Computed values

r2SCAN+U gives the lanthanum manganese oxide LaMnO$_3$ (R-3c) a maximum magnetic moment on an individual atom of 3.72 Bohr magnetons, a saturation magnetisation μ_0M_s of 0.77 T, an absolute spin polarisation at the Fermi level of 100 % and an E(lowest non-FM order) − E(FM) of 52 meV per magnetic atom. When LaMnO3 (orthorhombic, Pnma) is measured, the ordered moment is 3.7 μB (for Mn, 4.2 K).

r2SCAN+U+rVV10 gives the lithium nickel oxide LiNiO$_2$ (C2/m) a maximum magnetic moment on an individual atom of 0.97 Bohr magnetons, a saturation magnetisation μ_0M_s of 0.00 T and an E(lowest non-FM order) − E(FM) of -6 meV per magnetic atom.

r2SCAN+U gives PbMnO3 (P63mc) a maximum magnetic moment on an individual atom of 2.55 Bohr magnetons, a saturation magnetisation μ_0M_s of 0.00 T and an E(lowest non-FM order) − E(FM) of -81 meV per magnetic atom.

r2SCAN+U gives the barium cobalt niobium oxide Ba$_5$Co$_2$Nb$_2$O$_{14}$ (P-3m1) a maximum magnetic moment on an individual atom of 2.92 Bohr magnetons, a saturation magnetisation μ_0M_s of 0.00 T and an E(lowest non-FM order) − E(FM) of -15 meV per magnetic atom.

r2SCAN+U gives KFe3O4 (I-42d) a maximum magnetic moment on an individual atom of 3.71 Bohr magnetons, a saturation magnetisation μ_0M_s of 0.00 T and an E(lowest non-FM order) − E(FM) of -170 meV per magnetic atom.

r2SCAN predicts that the strontium europium sulfide SrEuS$_2$ (R-3m) has a maximum magnetic moment on an individual atom of 6.81 Bohr magnetons, a saturation magnetisation μ_0M_s of 0.77 T, an absolute spin polarisation at the Fermi level of 97 % and an E(lowest non-FM order) − E(FM) of 3 meV per magnetic atom.

r2SCAN+U gives the rubidium iron fluoride RbFeF$_4$ (I4$_1$/a) a maximum magnetic moment on an individual atom of 3.89 Bohr magnetons, a saturation magnetisation μ_0M_s of 0.00 T and an E(lowest non-FM order) − E(FM) of -2.3 meV per magnetic atom.

r2SCAN predicts that intermetallic Ru$_2$MnSn (Fm-3m) has a maximum magnetic moment on an individual atom of 3.63 Bohr magnetons, a saturation magnetisation μ_0M_s of 0.00 T, an absolute spin polarisation at the Fermi level of 0.0 % and an E(lowest non-FM order) − E(FM) of -108 meV per magnetic atom. As measured, Ru2MnSn (Fm-3m) has an ordered moment of 3.4 μB (for Mn, 15 K, neutron powder diffraction).

r2SCAN+U predicts that delafossite AgCrO$_2$ (R-3m) has a maximum magnetic moment on an individual atom of 2.47 Bohr magnetons, a saturation magnetisation μ_0M_s of 0.00 T and an E(lowest non-FM order) − E(FM) of -3.6 meV per magnetic atom.

r2SCAN+U+rVV10 predicts that Tl3CrBr4Cl (C2/c) (remark: the magnetic order is undecided) has a maximum magnetic moment on an individual atom of 3.51 Bohr magnetons, a saturation magnetisation μ_0M_s of 0.17 T and an E(lowest non-FM order) − E(FM) of 0.0 meV per magnetic atom.

r2SCAN+U predicts that CaCoO3 (P21/c) (remark: the magnetic order is undecided) has a maximum magnetic moment on an individual atom of 2.37 Bohr magnetons, a saturation magnetisation μ_0M_s of 0.65 T and an E(lowest non-FM order) − E(FM) of 0.0 meV per magnetic atom.

r2SCAN predicts that La2Co6Ni11C3 (R-3m) has a maximum magnetic moment on an individual atom of 1.64 Bohr magnetons, a saturation magnetisation μ_0M_s of 0.61 T, an absolute spin polarisation at the Fermi level of 36 % and an E(lowest non-FM order) − E(FM) of 10.2 meV per magnetic atom.